DFT results

PBEsol gives ordered Ga₀.₂₅Al₀.₇₅N (space group P-43m) (sheared by +5.4% between the [001] and [110] axes) a mean nearest-neighbour distance of 1.886 angstrom, a shortest N–X distance (X in the first shell) of 1.875 angstrom and a maximum first-shell N–neighbour separation r_max of 1.970 angstrom.

PBEsol gives Cd2 Mg1 S4 Sn1 (space group P3m1) (remark: doubtful) a hole effective mass (harmonic mean over directions) of 2.510 m0.

LDA gives C1 Ge5 Si2 (space group P3m1) (-1% equibiaxial strain in (0001)) a mean atomic volume of 19 Å³ per atom.

r2SCAN gives Zn3GaAlO6 (space group R3m) an effective mass of electrons of 0.26 m0.

PW91+SOC gives Au1 Cu2 (space group P-3m1) (-3% [0001] uniaxial strain) a DOS within ~0.2 eV of EF of 0.284 states/eV per atom and an avg. Fermi velocity vF of 10.50 10⁵ m/s.

WC predicts that L10 TiGa (space group P4/mmm) has a DOS within ~0.2 eV of EF of 0.683 states/eV per atom and an avg. Fermi velocity vF of 4.276 10⁵ m/s.

GFN1-xTB (tight binding) gives Al1 B3 P4 (space group P-43m) (+1.5% [111] uniaxial strain) a mean atomic volume of 14 Å³ per atom.

PBEsol gives Ag3 Al2 Co3 (space group Fmmm) a mean atomic volume of 13 Å³ per atom.

PBE predicts that F6 Ni1 Zr1 (space group Fm-3m) has a highest spin moment of any atom of 1.744 μ_B.

PBE gives willemite-II silicon nitride a calculated direct gap Eg,dir of 4.290 eV. In the lab, Si3N4 (Fd-3m) shows a band gap of 4.85 eV (powder, soft X-ray emission and absorption).

HSE06@PBE predicts that ordered CsCl₀.₅Br₀.₅ (space group R-3m) has a calculated direct gap Eg,dir of 5.772 eV.

PBE gives ordered Sc₀.₅In₀.₂₅Al₀.₂₅N (space group Pmmm) (+1.5% (001) biaxial strain, out-of-plane dimension fixed) a mean nearest-neighbour distance of 2.192 angstrom, a shortest N–X distance (X in the first shell) of 2.115 angstrom and a maximum first-shell N–neighbour separation r_max of 2.379 angstrom.

PBEsol gives D019 Fe3Ge (space group P63/mmc) a DOS within ~0.2 eV of EF of 0.678 states/eV per atom, a spin polarization P close to the Fermi level of -30.82 % and a highest spin moment of any atom of 2.165 μ_B. In the lab, it shows an ordered moment of 2 μB (hexagonal kagome, Mn3Sn type, for Fe).

PBEsol predicts that Cu3In2AlO6 (space group P-3m1) has a calculated direct gap Eg,dir of 0.972 eV.

optB88-vdW predicts that AsB3 (space group Cm) has a calculated band gap of 0.0 eV.

PBEsol gives 15R-zinc sulphide (sheared by +3.38% between the [1-100] and [0001] axes) a calculated band gap of 2.1 eV. In experiments on unstrained ZnS (β, F-43m), the band gap is 3.66 eV.

LDA gives lanthanum hexaboride (space group Pm-3m) (at p = 8 GPa) a lowest zone-centre optic mode frequency (negative when imaginary) of 207.8 1/cm.

PBEsol gives ordered Cd₀.₅Zn₀.₅S (space group P-4m2) (at p = 4.5 GPa) a relative change in volume ΔV/V0 of -5.546 %.

HSE06 predicts that B1 Co6 N1 Zn2 (space group P4/mmm) has a magnetization M of 0.8 Bohr magnetons per atom.

LDA gives Ba1 Fe2 La1 O6 (space group Fm-3m) a magnetization M of 0.6 Bohr magnetons per atom.

BLYP predicts that ordered Sn₁.₅Ge₁.₅N₄ (space group Pm) (+2.25% (001) biaxial strain, out-of-plane dimension fixed) (remark: doubtful) has a hole effective mass (harmonic mean over directions) of 8.871 m0.

PBE gives La1 Ni2 Si3 (space group P6/mmm) a DOS within ~0.2 eV of EF of 0.473 states/eV per atom.

PBE gives a sheet of antimony(III) telluride (uniaxially strained in-plane by +2%, normal to a shortest lattice vector) a VBM depth below vacuum of 4.7 eV.

PBEsol gives iridium dioxide (space group P4₂/mnm) (at p = 2 GPa) a relative change in volume ΔV/V0 of -0.670 %.

RPBE predicts that gold has an elastic modulus C44 of 32.83 GPa, a Voigt-Reuss-Hill Poisson ratio ν_VRH of 0.421, a polycrystalline longitudinal sound velocity of 2.895 km s⁻¹, an aggregate shear-wave velocity VS of 1.072 km s⁻¹ and a ΘD (elastic) of 136.2 K. In experiments on Au (Fm-3m), the C44 is 42 GPa (fcc, 298 K), the Poisson's ratio is 0.422 (polycrystal, 291 K, worked), the longitudinal speed of sound is 3.25 km/s (polycrystal), the transverse speed of sound is 1.2 km/s (approximate) and the Debye temperature is 170 K (fcc).

rev-vdW-DF2 gives Bi1 Ge1 Sb1 Se4 (space group R3m) a calculated band gap of 0.0 eV.

WC gives ordered NaTa₀.₅Nb₀.₅O₃ (space group P4/mmm) (at p = 12 GPa) a calculated band gap of 1.8 eV.

rev-vdW-DF2 predicts that Mo1 Re1 S4 (space group P-6m2) (at p = 6 GPa) has a mean atomic volume of 16 Å³ per atom.

PBE+D3(BJ) gives Mo2 Nb1 Se8 W1 (space group Imm2) a heat of formation of -0.7 eV per atom.

PBEsol predicts that beta-tridymite silicon dioxide (space group P6₃/mmc) (+2.4% equibiaxial strain in (0001)) has a strain component in the direction normal to (0001) of -1.692 %.

LDA predicts that yellow thallium(I) iodide has a G_VRH of 10.24 GPa, an E_VRH of 26.94 GPa and a Voigt-Reuss-Hill Poisson ratio ν_VRH of 0.315.

r2SCAN+D3(BJ) predicts that ordered WS₀.₇₅SeTe₀.₂₅ (space group Cm) (-1.6% [010] uniaxial strain) has a hole effective mass (harmonic mean over directions) of 0.889 m0, a ΔE vs. the undeformed cell of 3.483 meV atom⁻¹ and a stress along the uniaxial loading direction (positive for tension) of -3.445 GPa.